We ran DFT (PBEsol) on monoclinic VSi<sub>4</sub>C<sub>4</sub>Sn (Cm) and found that its magnetic moment is 0.1 Bohr magnetons per atom. When tetragonal Li<sub>5</sub>PSe (P4/mmm) is calculated with HSE12, the V/N is 15 Å3/atom. We ran BEEF-vdW on RhGe4 (P3121) and found that its ΔH<sub>f</sub> is -0.1 eV per atom. When monoclinic C<sub>14</sub>H<sub>10</sub> (P2<sub>1</sub>) is calculated with rVV10, the V/N is 9 Å3/atom. In the lab, it shows a volume of 10.09 Å³/atom (diffraction). We ran DFT (PBEsol) on tetragonal PbNiBiF (P4/nmm) (ε_[001] = +1.5%, uniaxial) and found that its V/N is 20 Å3/atom. We ran r2SCAN+rVV10 on trigonal Ba<sub>3</sub>Ta<sub>2</sub>CrO<sub>9</sub> (P-3m1) (ε_[0001] = +2%, uniaxial) and found that its magnetic moment is 0.1 Bohr magnetons per atom. When CdHg2Zn2S5 (C2221) (on the lattice of MgHg2Zn2S5) is calculated with DFT (PBEsol), the electron effective mass is 0.08 m₀. When tetragonal vanadium monophosphide (I4<sub>1</sub>md) is calculated with PET-OMAD-S (machine-learned potential), the elastic stiffness coefficient c<sub>44</sub> is 119.7 GPa, the Hill-averaged Poisson ratio is 0.236, the longitudinal sound speed in the polycrystalline material is 8.029 km/s, the shear sound speed (polycrystalline) is 4.719 km/s and the θ<sub>D</sub> from the mean sound velocity is 664.0 K. When bismuthinite (bismuth sulphide) (at 6 GPa) is calculated with B3PW91, the computed minimum direct band gap is 2.114 eV. Experiment gives Bi2S3 (Pnma) a smallest direct gap of 1.7 eV (electrodeposited film). When orthorhombic MnCo<sub>2</sub>Ni<sub>5</sub> (Cmmm) is calculated with DFT (PBEsol), the density of states N(E) averaged over approximately E<sub>F</sub> ± 0.2 eV is 1.189 states/eV per atom, the near-E<sub>F</sub> spin polarization is -38.97 % and the largest local magnetic moment (spin contribution) is 2.859 μ_B. When rhombohedral SrTl<sub>2</sub>MoWO<sub>8</sub> (R3m) is calculated with r2SCAN50, the computed minimum direct band gap is 7.542 eV. When orthorhombic KAsS<sub>3</sub> (Immm) is calculated with HSE06 hybrid DFT, the computed energy gap is 2.4 eV. We ran HSE06 hybrid DFT on rhombohedral CaNiF<sub>6</sub> (R-3) and found that its V/N is 14 Å3/atom. When trigonal ordered Ga<sub>0.5</sub>Al<sub>0.5</sub>P<sub>0.5</sub>Sb<sub>0.5</sub> (P3m1) (+2.25% shear deformation between [0001] and [11-20]) is calculated with PET-MAD-S 1.6 (machine-learned potential), the strain energy is 1.039 meV per atom and the σ<sub>shear</sub> is 0.630 GPa. When IrCo3 (Pm-3m) (on the lattice of IrPd3) is calculated with rMS-RPBEl, the mean Fermi velocity ⟨v<sub>F</sub>⟩ is 3.278 10⁵ m/s, the near-E<sub>F</sub> spin polarization is -49.49 % and the largest local magnetic moment (spin contribution) is 2.141 μ_B. When Al3GaBP5 (Cm) is calculated with r2SCAN meta-GGA, the electron effective mass is 0.35 m₀.